DFT results

| Compound | Symmetry | Case | Functional | Remark | Result | measured |
|---|---|---|---|---|---|---|
| rhombohedral Li2VNbO6 | R-3 | on the lattice of Li2TaNbO6 | DFT-HSE06 | - | theoretical energy gap 2.2 eV | - |
| hexagonal PdGe (palladium monogermanide) | P63mc | on the lattice of PbGe | rev-vdW-DF2 | without LO-TO splitting | highest phonon wavenumber at q = 0 (without LO–TO splitting) 91 cm-1 | - |
| orthorhombic AgZn2GaS4 | Pmn21 | on the lattice of AgCd2GaS4 | DFT-r2SCAN | - | harmonic average of the effective mass of holes over crystal directions 0.532 m₀ | - |
| rhombohedral Ti4VCN4 | R3m | +1% uniaxial strain along [0001] | DFT-PBE | - | mean atomic volume 10 Å^3/atom | - |
| rhombohedral ordered Ga0.8Al0.2P | R3m | - | DFT-r2SCAN | - | effective mass of electrons 0.35 m₀ | - |
| InNbO2S2 | P21 | +1.6% biaxial strain in the (001) plane | HSE06@PBE | - | theoretical direct band gap 2.933 eV | - |
| rhombohedral TaNb5C6 | R32 | at 3 GPa | DFT-r2SCAN | - | length of lattice vector a 5.274 Å; cell length c 17.14 Å; D_calc 8.658 g/cm³; ⟨d_NN⟩ 2.260 Å | - |
| orthorhombic ordered In0.5Al0.5As0.5P0.5 | Pmm2 | -3% biaxial strain in the (001) plane | DFT-PBEsol | - | mean atomic volume 23 Å^3/atom | - |
| trigonal TiScO3 | P3m1 | at 5 GPa | DFT-PBE | - | mean density of states in a window of roughly ±0.2 eV centred on E_F 0.408 states/eV per atom; electron spin polarization in an energy window around E_F 96.45 %; largest atomic spin magnetic moment 0.843 μ_B | - |
| cubic perovskite rubidium manganese fluoride | Pm-3m | +1% uniaxial strain along [110] | DFT (LDA) | - | mean atomic volume 14 Å^3/atom | - |
| cubic WO3 (tungsten(VI) oxide) | Pm-3m | -2% uniaxial strain along [110] | DFT-PBE | - | wavenumber of the lowest-lying optical phonon at the Brillouin zone centre (negative if imaginary) -298.7 cm-1 | - |
| Ga2NP | P-6m2 | - | r2SCAN+rVV10 | - | theoretical energy gap 0.0 eV | - |
| orthorhombic ScZrVMn | Pmmm | - | DFT-PBEsol | not the ground state | mean density of states in a window of roughly ±0.2 eV centred on E_F 1.411 states/eV per atom; mean magnitude of the group velocity on the Fermi surface 2.367 10⁵ m/s; electron spin polarization in an energy window around E_F -34.12 %; largest atomic spin magnetic moment 1.734 μ_B | - |
| trigonal Al2Cu | P-3m1 | +4.5% biaxial strain in the (11-20) plane, other dimensions held | DFT-PBEsol | - | wavenumber of the lowest-lying optical phonon at the Brillouin zone centre (negative if imaginary) 125.9 cm-1 | - |
| Li5Zr2Co3O10 | P1 | - | PBE+U | - | largest atomic spin magnetic moment 3.070 μ_B | - |
| hexagonal B3N2As | P63/mmc | - | rVV10 | - | elastic stiffness coefficient c44 3.37 GPa; VRH Poisson's ratio 0.344 | - |
| monoclinic ordered Ba0.5Sr0.5Bi2O6 | P2/m | - | DFT-PBE | - | effective mass of electrons 0.41 m₀ | - |
| monoclinic ordered InSe0.25S0.75 | Pm | - | DFT-PBEsol | - | transverse acoustic velocity v_T in polycrystalline form 1.914 km/s; Debye characteristic temperature from elastic data 220.1 K | - |
| Sr4ScNbSe8 | C2/m | - | PET-MAD-S 1.6 (machine-learned potential) | - | E_f -1.8 eV per atom | - |
| rhombohedral ordered Cd0.4Zn0.6O | R3m | +3% biaxial strain in the (10-10) plane | PBE+D3 | - | theoretical energy gap 0.0 eV | Cd0.4Zn0.6O (alloy, wurtzite, P63mc): optical gap 2.95 eV (direct, electrodeposited polycrystalline film, optical transmission) |
| orthorhombic InS | Pnnm | at 1 GPa | DFT-PBE | - | mean atomic volume 24 Å^3/atom | InS (Pnnm) at ambient pressure: volume 23.29 Å³/atom (diffraction) |
| orthorhombic NbTi2O6 | C222 | - | DFT-r2SCAN | - | mean density of states in a window of roughly ±0.2 eV centred on E_F 0.373 states/eV per atom; electron spin polarization in an energy window around E_F 92.48 %; largest atomic spin magnetic moment 0.358 μ_B | - |
| fluorite-type strontium chloride | Fm-3m | - | DFT-PBEsol | - | effective mass of electrons 0.38 m₀ | - |
| trigonal HfMoN2 | P-3m1 | - | DFT-PBEsol | - | elastic stiffness coefficient c33 739.9 GPa; elastic stiffness coefficient c44 247.4 GPa; VRH Poisson's ratio 0.231; polycrystalline longitudinal elastic wave velocity v_l 7.079 km/s; transverse acoustic velocity v_T in polycrystalline form 4.187 km/s; Debye characteristic temperature from elastic data 627.3 K | - |